Calculated properties

Formula, Space group, System, Method, Remark, Result, measured
Ta2MoRu8Ni, "P3m1, #156", -, GGA-PBEsol, -, ΔHf 0.10 eV/atom, -
Ti2SnZrS8, "P3m1, #156", -, SCAN, -, direction-averaged hole mass mh (harmonic mean) 0.977 m₀, -
rutile VO2, "P4_2/mnm, #136", spins parallel, BEEF-vdW, -, density of states within about 0.4 eV of the Fermi energy 0.557 states/eV per atom; spin polarization near EF 92.66 %; largest atomic spin magnetic moment 1.074 μB, -
YBrClI, "P-1, #2", -, GGA-PBEsol, -, ΔHf -2.01 eV/atom, -
YPO4, "P6_222, #180", -, HSE, -, ρ_calc 2.506 g/cm3; average distance from each atom to its closest neighbor 1.625 Å; unit-cell edge length a 5.715 Å; c 12.92 Å; mean distance d_avg of the 4 nearest atoms from the Y site 2.110 Å, "YPO4 (xenotime, I41/amd): density 4.27 g/cm³"
Cs3RbK2Sb2, "P3m1, #156", -, WC, -, calculated Eg (direct) 0.348 eV, -
LaMg5, "F-43m, #216", -, AM05, doubtful: it includes the strain energy of another functional's geometry, ΔHf -0.01 eV/atom, -
CoCuAuNi2, "P4mm, #99", +1.6% biaxial strain in the (001) plane, TM, -, net magnetization 0.54 Bohr magnetons per atom, -
Rb2CoF4, I4/mmm, +1% uniaxial strain along [110], GGA-PBEsol, -, cell volume per atom 16.4 Å3/atom, -
Be4FeSi, "F-43m, #216", -, LAK, doubtful, conduction-band effective mass 0.83 m₀, -
In2B2PAs3, Cm, +1.5% biaxial strain in the (010) plane, GAM, -, calculated band gap 0.00 eV, -
C6H9BrN2Se2, "C2/c, #15", -, optB88-vdW, doubtful: it includes the strain energy of another functional's geometry, ΔHf -0.01 eV/atom, -
YTaO4, "P2_1, #4", -, r²SCAN, -, ΔHf -3.52 eV/atom, "YTaO4 (M' monoclinic, P2/c): formation enthalpy -2067 kJ/mol, or -3.571 eV/atom (powder, 298 K, oxide melt solution calorimetry with literature oxide enthalpies)"
CdPd2Ag, Fm-3m, -, AM05, -, density of states within about 0.2 eV of the Fermi energy 0.246 states/eV per atom; mean magnitude of the group velocity on the Fermi surface 8.390 10⁵ m/s, -
BaSrSi4, "P6/mmm, #191", on the lattice of BaCaSi4, HSE, -, density of states within about 0.4 eV of the Fermi energy 0.409 states/eV per atom, -
MnNi5Fe2, "I4/mmm, #139", -2% biaxial strain in the (001) plane, r²SCAN, -, calculated band gap 0.00 eV, -
Nb3W2Mo3, "Immm, #71", -1% biaxial strain in the (001) plane, HSE, -, cell volume per atom 16.1 Å3/atom, -
C6H3Cl2NO2, "P2_1/m, #11", at 4 GPa, HSE06+D3(BJ), -, calculated band gap 2.90 eV, -
B4As3P, "P-43m, #215", -, GGA-PBEsol, -, "Poisson's ratio (Voigt–Reuss–Hill average) 0.149; Vickers hardness (empirical model) 20.43 GPa; speed of sound (longitudinal, polycrystalline) 8.318 km s⁻¹; speed of sound (shear waves, polycrystal) 5.340 km s⁻¹; θD from elastic constants 741.1 K", -
LaTaP2, R-3m, -, r²SCAN, -, θD from elastic constants 363.2 K, -
Ti3Pt, "Cmcm, #63", -, PET-OMat-S (machine-learned potential), without LO-TO splitting, highest-frequency Γ mode without LO–TO splitting 238 cm^-1, -
InMnOSe, "P4/nmm, #129", -, r²SCAN, -, density of states within about 0.2 eV of the Fermi energy 0.566 states/eV per atom; spin polarization near EF 67.91 %; largest atomic spin magnetic moment 4.085 μB, -
CuIn2Bi, "R3m, #160", -, SCAN, -, density of states within about 0.2 eV of the Fermi energy 0.423 states/eV per atom; mean magnitude of the group velocity on the Fermi surface 9.278 10⁵ m/s, -
YRuIr, "Imma, #74", -3.6% biaxial strain in the (001) plane, MS-PBEl, "doubtful: the average over energy may be far from the value at the Fermi level itself, and can even change the other way", density of states within about 0.2 eV of the Fermi energy 0.904 states/eV per atom, -
CS2, Cmce, -, DFT-LDA, doubtful: it relaxed to a cell whose proportions differ from the given one's by over 8%, conduction-band effective mass 0.58 m₀, -
Al4PAsSb2, "Cm, #8", -, mBJ, -, calculated band gap 1.51 eV, -
HgGa2S2Se2, "P1, #1", -, DFT-LDA, -, direction-averaged hole mass mh (harmonic mean) 0.317 m₀, -
TiAlTa2O8, "I-4, #82", -, r²SCAN, -, ρ_calc 7.823 g/cm3; average distance from each atom to its closest neighbor 1.887 Å; unit-cell edge length a 4.868 Å; c 10.11 Å; mean distance d_avg of the 8 nearest atoms from the Ti site 2.254 Å, -
VPSiO, "Pmc2_1, #26", -, vdW-DF2, not the ground state; doubtful: it includes the strain energy of another functional's geometry, ΔHf -0.66 eV/atom, -
Y2Pt2In, P4/mbm, -, SevenNet-0 (machine-learned potential), -, bulk modulus 98 GPa, -
SrPdZnAs2, "I-4m2, #119", -, HSE, doubtful: it includes the strain energy of another functional's geometry, ΔHf -0.74 eV/atom, -
C12H10Cl2HgN2O4, "P-1, #2", "-4.5% biaxial strain in the (001) plane, other dimensions held", r²SCAN+D3(BJ), -, conduction-band effective mass 4.59 m₀, -